First-principles data

Ge<sub>3</sub>As<sub>2</sub>Te<sub>6</sub> (R-3m)
functional: r2SCAN+rVV10
formation enthalpy: -0.01 eV/atom

GdHO (gadolinium hydride oxide) (F-43m)
functional: PBEsol ΔSCF, scaled to measurement
est. first 4f-to-5d transition energy of Ce(III) in absorption: 2.57 eV

Ru<sub>2</sub>TaSi (Fm-3m)
functional: r2SCAN
density ρ: 12.00 g cm⁻³
decomposition energy (negative if stable): 76 meV atom⁻¹
crystal binding energy relative to isolated atoms: 6.81 eV/atom
density of states at the Fermi level: 0.51 per eV per atom

Pd<sub>3</sub>PtB<sub>2</sub> (P2<sub>1</sub>)
functional: r2SCAN
volume per atom: 12.8 Å³/atom

Ag<sub>31</sub>SbO<sub>16</sub>N<sub>16</sub>S<sub>8</sub> (P1)
functional: r2SCAN, without spin-orbit coupling, averaged at 300 K, over all directions
average hole effective mass: 4.78 m_0

TaMoSi<sub>2</sub>N<sub>5</sub> (P-6m2), (0001) slab
functional: r2SCAN
surface energy per unit area: 0.04 J/m²

BN<sub>2</sub>S<sub>2</sub>OF<sub>7</sub> (P2<sub>1</sub>/m)
functional: r2SCAN+rVV10
single-particle level of the hole polaron measured from the VBM: 3.17 eV
self-trapped hole (STH) binding energy: 1.34 eV

P-phase sodium metaniobate (Pbcm)
functional: HSE06+D3
net spin moment: 0.00 μ_B/atom

CuAlSn<sub>2</sub>As<sub>4</sub> (I-42m)
functional: r2SCAN
density ρ: 5.25 g cm⁻³
decomposition energy (negative if stable): 2 meV atom⁻¹
crystal binding energy relative to isolated atoms: 3.42 eV/atom

GaAl<sub>3</sub>O<sub>6</sub> (Cm)
functional: HSE06
volume per atom: 9.6 Å³/atom

Li6Ba2MgO6 (R-3)
functional: r2SCAN
volume per atom: 12.6 Å³/atom

Lu2TaS6 (P-31m), (10-12) surface
functional: r2SCAN+D4
surface energy per unit area: 0.20 J/m²